Simulation summary

Formula; Space group; System; Method; Atomic volume [Å^3/atom]; lab value
TiSiC2; R3m; -; PET-OMAD-S (machine-learned potential); 11.6; -
CoFe; P-6m2; under biaxial strain of -0.5% in the (0001) plane; DFT (r2SCAN); 11.4; unstrained CoFe (Pm-3m): volume 11.66 Å³/atom (diffraction)
NbRu4MoC6; P-6m2; +4.5% uniaxial strain along [0001]; MACE-MPA-0 (machine-learned potential); 10.3; -
Y2Ni2BiSb; R3m; under biaxial strain of -3% in the (0001) plane; PET-OMat-S (machine-learned potential); 21.3; -